DFT (r2SCAN) gives WSb2O6 (space group P21/c) an atomic volume of 14.0 Å^3/atom. In the lab, WSb2O6 (P-1) shows a volume of 14.04 Å³/atom (295 K, diffraction).
DFT (r2SCAN) gives orthorhombic La3Ni6Zn5 (space group Immm) an atomic volume of 16.9 Å^3/atom.
r2SCAN+rVV10 predicts that triclinic Bi12MoSb11Te36 (space group P1) has an atomic volume of 33.7 Å^3/atom.
r2SCAN+rVV10 predicts that orthorhombic Ba3YBi3 (space group Cmce) has an atomic volume of 44.3 Å^3/atom.
r2SCAN+U gives cubic Ag3VO4 (silver orthovanadate) (space group P-43n) an atomic volume of 14.2 Å^3/atom. As measured, Ag3VO4 (C2/c) has a volume of 14.55 Å³/atom (153 K, diffraction).
r2SCANh predicts that Mg2Mo3O8 (space group P63mc) has an atomic volume of 10.8 Å^3/atom. As measured, it has a volume of 10.93 Å³/atom (293 K, diffraction).
r2SCAN+U predicts that CsRu3O6 (space group P21/m) has an atomic volume of 17.3 Å^3/atom.
DFT (r2SCAN) predicts that Al4B6O15 (space group R3) has an atomic volume of 9.8 Å^3/atom.
DFT (r2SCAN) gives orthorhombic Sc3Zr3Ni2 (space group Pmc21) an atomic volume of 20.4 Å^3/atom.
DFT (LDA) gives orthorhombic Cr4Co2IrPt (space group Pmmn) an atomic volume of 11.4 Å^3/atom.
DFT (r2SCAN) predicts that Rb15In7Ir8O30 (space group C2/m) has an atomic volume of 14.6 Å^3/atom.
DFT (r2SCAN) gives monoclinic LiB4 (space group P2/m) an atomic volume of 9.1 Å^3/atom.
r2SCAN+rVV10 predicts that orthorhombic Li4AgI5 (space group Pna21) has an atomic volume of 32.5 Å^3/atom.
r2SCAN+U gives K2Ni7O14 (space group P-1) an atomic volume of 13.3 Å^3/atom.
DFT (r2SCAN) predicts that tetragonal Ti2TaOs2Au2 (space group I4/mmm) has an atomic volume of 15.8 Å^3/atom.
DFT (r2SCAN) predicts that Ag8CrV7F48 (space group C2/m) has an atomic volume of 14.4 Å^3/atom.
DFT (r2SCAN) gives Ti2RuIr2Ge2 (space group I-42d) an atomic volume of 15.3 Å^3/atom.
DFT (LDA) predicts that tetragonal Rh2Pd2Be3 (space group I4mm) has an atomic volume of 10.9 Å^3/atom.
r2SCAN+rVV10 predicts that rhombohedral Ge31TcTe8Se24 (space group R3m) has an atomic volume of 24.2 Å^3/atom.
r2SCAN+rVV10 predicts that rhombohedral Sn4Sb2Te (space group R-3m) has an atomic volume of 29.8 Å^3/atom.
r2SCAN+U+rVV10 predicts that triclinic CuNiTeSe3O10 (space group P1) has an atomic volume of 13.4 Å^3/atom.
HSEsol predicts that chalcopyrite zinc silicon arsenide has an atomic volume of 21.1 Å^3/atom.
DFT (r2SCAN) predicts that cubic PdAg7 (space group Fm-3m) has an atomic volume of 16.9 Å^3/atom.
DFT (r2SCAN) gives orthorhombic Ta3SiN (space group Cmcm) an atomic volume of 13.9 Å^3/atom.
r2SCAN+rVV10 gives InTh3Te2 (space group Cmcm) an atomic volume of 30.8 Å^3/atom.
DFT (r2SCAN) gives tetragonal VWSb (space group P4/nmm) an atomic volume of 19.0 Å^3/atom.
hybrid DFT (HSE06) predicts that rhombohedral Na2BiSbO6 (space group R3) has an atomic volume of 13.7 Å^3/atom.
r2SCAN+rVV10 gives tetragonal KZnN (space group I4/mmm) an atomic volume of 21.9 Å^3/atom.
DFT (r2SCAN) gives monoclinic Dy10TiSi9O34 (space group Cm) an atomic volume of 13.3 Å^3/atom.
r2SCAN+rVV10 predicts that tetragonal SrIn2S4 (strontium indium sulfide) (space group I422) has an atomic volume of 25.6 Å^3/atom. Experimentally, SrIn2S4 (Fddd) has a volume of 25.66 Å³/atom (diffraction).
DFT (r2SCAN) gives KTiW2Si6N12 (space group P-62m) an atomic volume of 11.9 Å^3/atom.
r2SCANh gives monoclinic Yb2ScTaO6 (space group P21/c) an atomic volume of 12.2 Å^3/atom.